{"formula": "AuGa2", "sg": "Fm-3m", "xc": "PBE", "lattice parameter a [Å]": 6.208, "volumetric mass density [g cm⁻³]": 9.338, "mean distance to the closest neighbouring atom [Å]": 2.688, "experimental value": "a = 6.06 Å (C1 (fluorite or antifluorite type))"}
{"formula": "PbSnTe2", "sg": "P4/mmm, #123", "case": "under uniaxial strain of +1.6% in the [001] direction", "xc": "WC", "calculated VBM–CBM gap [eV]": 0.0}
{"formula": "Cd2SeTe", "sg": "Pmn21", "case": "+2.25% shear strain between [001] and [100]", "xc": "r²SCAN", "ΔE vs. the undeformed cell [meV per atom]": 0.613, "shearing stress [GPa]": 0.270}
{"formula": "SrBaTi2O6", "sg": "P4/mmm, #123", "case": "(001) biaxial strain, ε = -2%", "xc": "rev-vdW-DF2", "calculated VBM–CBM gap [eV]": 1.8, "experimental value": "Ba0.5Sr0.5TiO3 (alloy, Pm-3m): optical gap = 3.2 eV (film, spin-coated at 8000 rpm on Si, annealed at 850 C, Tauc plot from reflectance)"}
{"formula": "YSc2GaN4", "sg": "P4/mmm, #123", "case": "in the YSc2InN4 lattice", "xc": "MACE-MPA-0 (machine-learned potential)", "elastic stiffness constant C44 [GPa]": 97.64, "Poisson's ratio from the Hill-averaged bulk and shear moduli": 0.228, "polycrystalline longitudinal elastic wave velocity vl [km s⁻¹]": 7.344, "polycrystalline shear wave velocity [km s⁻¹]": 4.359, "Debye temperature from elastic constants [K]": 614.3}
{"formula": "Si2CN4", "sg": "Aea2, #41", "xc": "RPBE", "remark": "doubtful: it includes the strain energy of another functional's geometry", "E_form [eV atom⁻¹]": -0.6}
{"formula": "Mn6ZnSnC2", "sg": "P4/mmm", "xc": "PBEsol", "DOS within ~0.2 eV of EF [states/eV per atom]": 0.778, "spin polarisation of the electronic states near the Fermi level [%]": -36.72, "largest single-site spin moment (m_max) [μB]": 1.667}
{"formula": "β-silicon nitride", "case": "(11-20) biaxial strain, ε = +2.25%", "xc": "MACE-MPA-0 (machine-learned potential)", "ΔE vs. the undeformed cell [meV per atom]": 15.06, "average in-plane stress (σxx + σyy)/2 (tensile > 0) [GPa]": 9.824}
{"formula": "ScCu2GaO4", "sg": "P-3m1", "case": "+1.5% biaxial strain in the (0001) plane", "xc": "HSE06", "calculated VBM–CBM gap [eV]": 2.2}
{"formula": "Ru4Co", "sg": "R-3m, #166", "case": "(0001) biaxial strain, ε = +2.4%", "xc": "PBE", "DOS within ~0.2 eV of EF [states/eV per atom]": 1.345, "spin polarisation of the electronic states near the Fermi level [%]": -9.10, "largest single-site spin moment (m_max) [μB]": 1.591, "ΔE vs. the undeformed cell [meV per atom]": 28.19, "average in-plane stress (σxx + σyy)/2 (tensile > 0) [GPa]": 13.24}
{"formula": "niobium tin carbide MAX phase", "sg": "P6_3/mmc, #194", "xc": "PET-OMat-S (machine-learned potential)", "volume per atom [Å3/atom]": 16}
{"formula": "3C-silicon carbide", "xc": "RPBE", "volume per atom [Å3/atom]": 11, "experimental value": "volume = 10.35 Å³/atom (diffraction)"}
{"formula": "hafnium titanate", "sg": "I4_1md, #109", "case": "(001) biaxial strain, ε = +1.5%", "xc": "PBEsol", "lattice strain Δd/d0 of the (001) planes [%]": -0.886}
{"formula": "Fe3Co3Ga2C", "sg": "P4mm, #99", "case": "(001) biaxial strain, ε = +0.5%", "xc": "PBE", "lattice parameter a [Å]": 3.790, "lattice constant c [Å]": 7.087, "volumetric mass density [g cm⁻³]": 8.087, "mean distance to the closest neighbouring atom [Å]": 2.181, "shortest center-to-vertex distance in the Co coordination polyhedron [Å]": 1.887, "longest Co bond length in the first coordination shell [Å]": 1.895}
{"formula": "InGaN2", "sg": "P-4m2", "case": "-1% uniaxial strain along [100]", "xc": "PBE+D3(BJ)", "ΔE vs. the undeformed cell [meV per atom]": 0.855, "uniaxial stress σ (positive in tension) [GPa]": -2.011}
{"formula": "BaCdMn2O6", "sg": "P-6m2, #187", "xc": "r²SCAN", "largest single-site spin moment (m_max) [μB]": 2.840}